Within rev-vdW-DF2, layered LCO [#166] (remark: without LO-TO splitting) is found to have a top zone-centre optical mode of 578 cm^-1. In the lab, it shows a highest zone-centre phonon of 595 cm⁻¹ (rhombohedral layered, Raman spectroscopy).
rock-salt YbSe [Fm-3m] was studied in BEEF-vdW, where its V/N equals 26.4 Å³/atom. Experiment gives it a volume of 22.67 Å³/atom (diffraction).